{"compound": "α-LiAlO₂", "system": "+0.8% uniaxial strain parallel to [1-100]", "method": "rigid-ion Morse (force field)", "remark": "without LO-TO splitting", "ω_max(Γ) [cm⁻¹]": 845}
{"compound": "La2FeAlO6", "space_group": "I4/m", "method": "MACE-MPA-0 (machine-learned potential)", "remark": "without LO-TO splitting", "ω_max(Γ) [cm⁻¹]": 584}
{"compound": "ordered GaSe₀.₅S₀.₅", "space_group": "No. 164", "experiment": "GaSe0.5S0.5 (alloy, layered hexagonal, P63/mmc): highest zone-centre phonon = 340 cm⁻¹ (Raman spectroscopy)", "method": "LDA", "remark": "without LO-TO splitting", "ω_max(Γ) [cm⁻¹]": 345}
{"compound": "wurtzite SiGe", "space_group": "P63mc", "system": "+2.4% biaxial strain in the (11-20) plane, other dimensions held", "experiment": "Si0.5Ge0.5 (diamond-type random alloy, Fd-3m): highest zone-centre phonon = 490 cm⁻¹ (film, 300 K, Raman scattering)", "method": "GFN1-xTB (tight binding)", "remark": "without LO-TO splitting", "ω_max(Γ) [cm⁻¹]": 309}
{"compound": "Ge3S2Se", "space_group": "Immm", "method": "PET-OMat-S (machine-learned potential)", "remark": "without LO-TO splitting", "ω_max(Γ) [cm⁻¹]": 193}
{"compound": "Ti₇NbN₈", "space_group": "No. 12", "method": "SevenNet-l3i5 (machine-learned potential)", "remark": "without LO-TO splitting", "ω_max(Γ) [cm⁻¹]": 585}
{"compound": "Mg₂TiSiO₆", "space_group": "No. 146", "system": "+2% uniaxial strain parallel to [0001]", "method": "MACE-MPA-0 (machine-learned potential)", "remark": "without LO-TO splitting", "ω_max(Γ) [cm⁻¹]": 715}
{"compound": "CaPbF₄", "space_group": "No. 166", "system": "(0001) in-plane biaxial strain of -2%", "method": "PBEsol", "remark": "without LO-TO splitting", "ω_max(Γ) [cm⁻¹]": 322}
{"compound": "Au₂PdAg", "space_group": "No. 216", "method": "PET-OMat-S (machine-learned potential)", "remark": "without LO-TO splitting", "ω_max(Γ) [cm⁻¹]": 153}
{"compound": "ZrPdS4", "space_group": "P2/m", "system": "+2.4% biaxial strain in the (100) plane", "method": "rVV10", "remark": "without LO-TO splitting", "ω_max(Γ) [cm⁻¹]": 311}
{"compound": "BaZr₂O₅", "space_group": "No. 12", "method": "rigid-ion Morse (force field)", "remark": "without LO-TO splitting", "ω_max(Γ) [cm⁻¹]": 911}
{"compound": "GeS", "system": "two-dimensional (2D) nanosheet, biaxial strain ε∥ = -1%", "method": "MACE-MPA-0 (machine-learned potential)", "remark": "without LO-TO splitting", "ω_max(Γ) [cm⁻¹]": 302}
{"compound": "In3Ga2P4As", "space_group": "R3m", "method": "GFN1-xTB (tight binding)", "remark": "without LO-TO splitting", "ω_max(Γ) [cm⁻¹]": 370}
{"compound": "Zr₇As₄O₈", "space_group": "No. 2", "method": "SevenNet-l3i5 (machine-learned potential)", "remark": "doubtful: it relaxed to a cell whose proportions differ from the given one's by over 8%; without LO-TO splitting", "ω_max(Γ) [cm⁻¹]": 645}
{"compound": "fluorite-type LaH₂", "space_group": "No. 225", "method": "AM05", "remark": "without LO-TO splitting", "ω_max(Γ) [cm⁻¹]": 953}
{"compound": "SnSiN₂O", "space_group": "No. 9", "method": "PBEsol", "remark": "without LO-TO splitting", "ω_max(Γ) [cm⁻¹]": 948}